DFT results

## CaLaGa3O7 (P21)
r²SCAN results
electronic permittivity: 3.45
lowest optical vibration at Γ: 29 cm⁻¹
highest vibration at Γ, with the longitudinal shift: 790 cm⁻¹

## EuGa2Te4 (Cccm, no. 66)
r2SCAN+rVV10 results
remark: the magnetic order is undecided
largest atomic moment: 6.91 μB
magnetisation: 0.00 T
size of the spin polarisation at Fermi level: 0.00 %
lead of parallel spins over the best other order: -1 meV per magnetic atom

## Ta2Si (Fddd, no. 70)
r²SCAN results
computed band gap: 0.00 eV
measured: Ta2Si (I4/mcm): band gap 0 eV (metallic, no gap)

## Sr2AgScO4 (P4/mmm, no. 123)
r²SCAN results
density: 4.84 g/cm³
energy above competing phases: 74 meV/atom
cohesive energy: 5.41 eV/atom

## MgSeO4 (Cmcm)
HSE results
computed least direct gap: 5.57 eV
computed band gap with spin-orbit coupling: 5.48 eV
density: 3.77 g/cm³
energy above competing phases: -57 meV/atom

## rhombohedral Bi2Se3
r2SCAN+D4 results
shear modulus: 19 GPa
Young's modulus: 47 GPa
measured: Bi2Se3 (R-3m): Young's modulus 110.2 GPa (Se-deficient, Bi-rich, c-axis-oriented film on InP(111), nanoindentation)

## SrAg2 (Imma, no. 74)
r2SCAN+rVV10 results
net moment: 0.00 μB/atom

## TiNb5C6 (C2/m, no. 12), (10-1) facet
r²SCAN results
surface energy: 1.63 J/m2

## BeCdSi2P4 (I-4, no. 82)
G₀W₀@r2SCAN results
computed band gap by G0W0: 2.24 eV

## Ta4Mo3Rh (Pmmm, no. 47)
r²SCAN results
density: 14.08 g/cm³
energy above competing phases: 10 meV/atom
cohesive energy: 7.08 eV/atom
states at Fermi level: 0.59 per eV per atom

## CuPdSe2 (C2/m, no. 12)
r²SCAN results
bulk modulus: 57 GPa

## NdBO3 (P-1), (010) surface
r2SCAN+rVV10 results
remark: about 1.8 eV less on a face of like energy; 4f levels left out
semilocal electron affinity: 1.96 eV
semilocal ionisation energy: 7.46 eV

## HoNiAl (P-62m)
r²SCAN results
density: 7.87 g/cm³
energy above competing phases: 9 meV/atom
states at Fermi level: 0.75 per eV per atom

## Li7Mg5 (C2/m, no. 12)
r2SCAN+rVV10 results
volume: 20.4 Å³/atom

## Mg2Al2Po5 (P-3m1)
r²SCAN results
computed band gap: 0.11 eV

## SbSi3Te6 (P21/m, no. 11)
r2SCAN+rVV10 results
net moment: 0.00 μB/atom

## Au2S (Pn-3m, no. 224)
G₀W₀@r2SCAN (with r2SCAN's spin-orbit coupling added) results
computed least direct gap by G0W0 with spin-orbit coupling: 2.88 eV
computed excess of the least direct gap over the band gap by G0W0 with spin-orbit coupling: 0.00 eV

## AgCuCdSiTe4 (I-4)
r²SCAN results
volume: 29.7 Å³/atom

## Ta3O8 (Pmc21, no. 26)
HSE results
volume: 13.4 Å³/atom
measured: Ta3O8 (Pmma): volume 13.02 Å³/atom (diffraction)

## SrLaPt8B2 (P6/mmm), (0001) surface
r²SCAN results
surface energy: 1.62 J/m2

## Ag2GaAlS4 (I-4, no. 82)
an optimally tuned hybrid (PBE-based, with a spin-orbit correction) results
computed excess of the least direct gap over the band gap, by the optimally tuned hybrid: 0.00 eV

## Ta3Mo2 (R-3m, no. 166)
r²SCAN results
computed band gap: 0.00 eV

## orthorhombic YF3 (Pnma), Sr on Y's site
the study of a defect (r2SCAN, against HSE06's band edges, with one trapped carrier's self-interaction removed) results
defect's formation energy in mid-gap, under the growth that favours it: -1.57 eV

## Sc2NiIn2Sn4 (Cmmm, no. 65), (010) facet, spin-paired calculation
r2SCAN+rVV10 results
surface energy: 0.92 J/m2